In4Se3S (P3m1); PBE+D3; ΔHf -0.56 eV atom⁻¹
lithium indium sulfide (LiInS2) (P3m1); GGA-PBE; ΔHf -0.67 eV atom⁻¹
ideal β-cristobalite germania (Fd-3m); GGA-PBEsol; ΔHf -1.52 eV atom⁻¹; vs observed: GeO2 (P3121): formation enthalpy = -550 kJ/mol (298 K, thermochemical tables)
ScGe2GaSe5 (P3m1); LDA; ΔHf -0.68 eV atom⁻¹
InAl2P2As (P3m1); GGA-PBEsol; ΔHf -0.40 eV atom⁻¹
Ti3Sn (Fm-3m); GGA-PBEsol; ΔHf -0.25 eV atom⁻¹
Mo4CoPtNi2 (P4/mmm); GGA-PBEsol; ΔHf -0.09 eV atom⁻¹
CrMnB8 (P2/m); PET-OMat-S (machine-learned potential); ΔHf -0.28 eV atom⁻¹
Ge2Ti2Te5 (P-3m1); r2SCAN+rVV10 (remark: doubtful: it includes the strain energy of another functional's geometry); ΔHf -0.36 eV atom⁻¹
AlBN2 (Pmm2); r²SCAN (remark: doubtful: it includes the strain energy of another functional's geometry); ΔHf -0.99 eV atom⁻¹
In4AsSb3 (Amm2); PET-MAD-S 1.6 (machine-learned potential); ΔHf -0.26 eV atom⁻¹
cubic dicalcium silicide; BLYP+D3(BJ); ΔHf -0.62 eV atom⁻¹; vs observed: Ca2Si (Pnma): formation enthalpy = -168 kJ/mol (powder, 298 K, Knudsen effusion mass spectrometry and microbalance)